Ni2SrSi2N in I4/mmm was studied in r2SCAN, where its density of electronic states g(E) within roughly 0.2 eV on either side of the Fermi level equals 0.330 states/eV per atom.

KI2 in P-1 was studied in HSE06, where its computed Eg equals 2.42 eV.

Sn2ZnZr in P4/mmm (at 1.5 GPa) was studied in HSE06, where its frequency of the lowest Γ-point optical mode (negative values denote imaginary frequencies) equals 68.77 cm-1.

CuNiP2 in P-3m1 was studied in PBEsol+DMFT, where its largest long-lived d-shell local moment in the paramagnetic state equals 0.029 Bohr magnetons, its maximum equal-time d-shell moment equals 1.010 Bohr magnetons and its m*/m_band equals 1.056.

Within OFR2, ZrMo3CN3 in P3m1 (on the lattice of TiMo3CN3) is found to have a computed Eg of 0.00 eV.

ZrRaO3 in Pm-3m was studied in r2SCAN, where its frequency of the lowest Γ-point optical mode (negative values denote imaginary frequencies) equals 120.2 cm-1, its ⟨ε∞⟩ equals 4.558, its n∞ (orientational average) equals 2.135 and its signed birefringence (nε − nω) equals 0.000.

Within BEEF-vdW, NbPSe in Immm is found to have a computed Eg of 0.00 eV.

Within PBEsol, Cd2Au2Ba3As4 in P-3m1 is found to have a frequency of the lowest Γ-point optical mode (negative values denote imaginary frequencies) of 31.78 cm-1.

Within HSEsol, ErGeS in P4/nmm is found to have a computed Eg of 0.00 eV.

Within HSE06, LaLu3N2Se2F2 in Cm (-1% biaxial strain in the (010) plane) is found to have a computed Eg of 2.60 eV.

Pb5GeTe6 in C2/m was studied in LDA (remark: doubtful), where its directional harmonic mean hole mass ⟨1/mh*⟩⁻¹ equals 0.086 m0.

CrB-type CoY was studied in PBEsol, where its net magnetization equals 0.28 Bohr magnetons per atom. As measured, CoY (amorphous) has a saturation moment per atom of 0.3 μB (film, 4.2 K).

Within PBEsol, AlB3As4 in R3m (remark: without LO-TO splitting) is found to have a highest Γ-point phonon frequency of 674 cm-1.

Within r²SCAN+rVV10, ZnPbSSe in P63mc is found to have a directional harmonic mean hole mass ⟨1/mh*⟩⁻¹ of 0.497 m0.

Within PET-OMat-S (machine-learned potential), SrMg6In2 in P4/mmm is found to have a heat of formation of -0.14 eV atom⁻¹.

Ge2S3 in R-3 (+2% [0001] uniaxial strain) was studied in LDA, where its computed Eg equals 0.26 eV.

Within LDA, La3FeBi in R3m (+1% biaxial strain in the (0001) plane) is found to have a density of electronic states g(E) within roughly 0.2 eV on either side of the Fermi level of 0.857 states/eV per atom, an E(ε) − E(0) of 1.987 meV per atom and a mean in-plane stress σ∥ (positive = tensile) of 1.196 GPa.

Within PBEsol, Rb2Mg2AsBi in P4mm (remark: doubtful) is found to have a frequency of the lowest Γ-point optical mode (negative values denote imaginary frequencies) of 59.26 cm-1, a ⟨ε∞⟩ of 9.542, a lattice thermal conductivity (κxx + κyy + κzz)/3 at 300 K of 1.897 W/(m K), a κL perpendicular to c at 300 K of 2.480 W/(m K), a lattice contribution to the c-axis thermal conductivity at 300 K of 0.732 W/(m K) and an average lattice thermal conductivity of the isotopically pure crystal at 300 K of 1.919 W/(m K).

AlZn in R-3m was studied in PBEsol, where its frequency of the lowest Γ-point optical mode (negative values denote imaginary frequencies) equals 73.82 cm-1, its phonon-limited basal-plane resistivity at 300 K equals 4.861 μΩ·cm, its phonon-limited resistivity along the c axis at 300 K equals 3.994 μΩ·cm, its λ equals 0.466 and its electron mean free path at 300 K equals 15.46 nm.

Within PET-OMat-S (machine-learned potential), Heusler YAu2In in Fm-3m is found to have a heat of formation of -0.73 eV atom⁻¹.

Within LDA, CdCaH2O2F2 in Pm is found to have an average electron effective mass of 0.47 m0.

Rb3CdH5 in I4/mcm (+2.4% biaxial strain in the (001) plane) was studied in HSE06, where its computed Eg equals 4.17 eV.

Ca2C4N4Se3S in P1 was studied in MACE-MPA-0+D3(BJ) (machine-learned potential), where its Debye temperature (elastic) equals 265.2 K.

Within r²SCAN+rVV10, InCd2AgS4 in I-42m (at 6 GPa) is found to have a V/N of 22.8 A^3/atom.

Within HSE06, Co2GaV in P4/mmm is found to have a V/N of 12.2 A^3/atom. Measurements on Co2GaV (Fm-3m) find a volume of 12.08 Å³/atom (diffraction).

Within PBEsol, In5PdZr in P4/mmm is found to have a density of electronic states g(E) within roughly 0.2 eV on either side of the Fermi level of 0.426 states/eV per atom, a Hill shear modulus of 25.15 GPa, a VRH Young's modulus of 68.76 GPa, a C11 of 121.9 GPa, a C12 of 56.71 GPa and a C13 of 74.50 GPa.

TaZrLa2Ge2 in Immm was studied in PET-OMat-S (machine-learned potential), where its heat of formation equals -0.55 eV atom⁻¹.

Within r2SCAN, MgHf2Ir3 in P4/mmm is found to have a heat of formation of -0.88 eV atom⁻¹.

Within Stillinger-Weber (force field), Zn2Cd4S3Se3 in P3m1 is found to have a C44 of 33.67 GPa, a ν (Hill average) of 0.263, a longitudinal wave velocity of the polycrystalline aggregate of 4.699 km/s, a polycrystalline shear wave velocity of 2.666 km/s and a Debye temperature (elastic) of 303.8 K.

Within MACE-MPA-0 (machine-learned potential), Pt4InHf5 in C2/m is found to have a compression modulus of 114 GPa.

Within GFN1-xTB (tight binding), Ga2InP2As in I-4m2 is found to have a C44 of 42.77 GPa, a ν (Hill average) of 0.294, an empirical Vickers hardness estimate of 5.008 GPa, a longitudinal wave velocity of the polycrystalline aggregate of 4.987 km/s, a polycrystalline shear wave velocity of 2.691 km/s and a Debye temperature (elastic) of 311.6 K.

Within MACE-MPA-0 (machine-learned potential), W6Ti in R-3m is found to have a Hill shear modulus of 132.1 GPa, a VRH Young's modulus of 348.9 GPa, a C11 of 493.9 GPa, a C12 of 231.7 GPa, a C13 of 243.6 GPa and a C33 of 490.1 GPa.